orthorhombic Rb2PdOSe [Imm2] by DFT (PBEsol) (remark: without LO-TO splitting) -> top optical phonon 415 cm-1
Ga2Sc2BN5 [Imm2] by DFT (PBEsol) -> mean electron mass 0.30 m_e
monoclinic MgCu2SiSe3Te [Cm] by SevenNet-l3i5 (machine-learned potential) -> energy of formation -0.46 eV/atom
monoclinic Ca3Sn2PbTe6 [C2/m] by HSE06 hybrid DFT -> density 5.609 g/cm³, mean distance to the nearest neighbour 3.183 Å, lattice constant a 14.32 Å, lattice constant b 6.398 Å, lattice constant c 9.062 Å, β of the conventional cell 108.4 °
orthorhombic TaPd2 [Immm] by r2SCAN meta-GGA -> lattice constant a 2.876 Å, lattice constant b 3.839 Å, lattice constant c 8.443 Å, density 14.03 g/cm³, mean distance to the nearest neighbour 2.774 Å, shortest distance from Ta to its first shell of neighbours 2.774 Å; vs experiment: a = 2.896, b = 3.79, c = 8.397 Å (diffraction, on the paper's own axes)
orthorhombic Hf3AlN2 [Immm] by r2SCAN meta-GGA -> density 11.02 g/cm³, mean distance to the nearest neighbour 2.253 Å, lattice constant a 3.181 Å, lattice constant b 5.273 Å, lattice constant c 10.61 Å, mean distance from the Al site to its 6 nearest neighbours 2.690 Å
chalcostibite CuSbS2 [Pnma], -0.8% biaxial strain parallel to (001) by PET-OMat-S+D3(BJ) (machine-learned potential) (remark: without LO-TO splitting) -> top optical phonon 355 cm-1; vs experiment: CuSbS2 (chalcostibite, Pnma): highest zone-centre phonon 335 cm⁻¹ (film, Raman)
trigonal SrCa2Se3 [P-3m1] by DFT (PBEsol) -> energy of formation -2.04 eV/atom
monoclinic Ca2HfZrSbP3 [Pm], at a pressure of 4 GPa by r2SCAN meta-GGA -> longest distance from Hf to its first shell of neighbours 2.847 Å, change in volume -4.627 %
cubic LiAgTe [F-43m] by DFT (PBEsol) (remark: without LO-TO splitting) -> top optical phonon 208 cm-1
211 MAX phase Ta2AlC, +1.2% biaxial strain parallel to (10-10) by DFT (PBEsol) (remark: without LO-TO splitting) -> top optical phonon 684 cm-1
trigonal Sr2H2O2ClBr [P3m1] by HSE06 hybrid DFT -> energy of formation -2.19 eV/atom
monoclinic RaSnCl5F [Cm] by HSE06+BSE -> binding energy of the lowest direct exciton 1.272 eV, energy of the lowest bright exciton 3.193 eV, refractive index at 589 nm with excitons 1.891
HgAs2 [Fmmm] by PET-OMat-S (machine-learned potential) -> lowest optical phonon at the zone centre (negative if imaginary) -49.92 cm⁻¹
hexagonal Sc3NiAl5 [P-62m] by DFT (PBEsol) -> density of states within about 0.2 eV of the Fermi level 0.364 states/eV per atom, shear modulus (Hill average) 69.37 GPa, Young's modulus (Hill average) 168.1 GPa, elastic constant C11 177.3 GPa, elastic constant C12 51.61 GPa, elastic constant C13 66.00 GPa
WZrSi2 [P21/m], on the lattice of WTiSi2 by r2SCAN meta-GGA -> density of states within about 0.2 eV of the Fermi level 0.344 states/eV per atom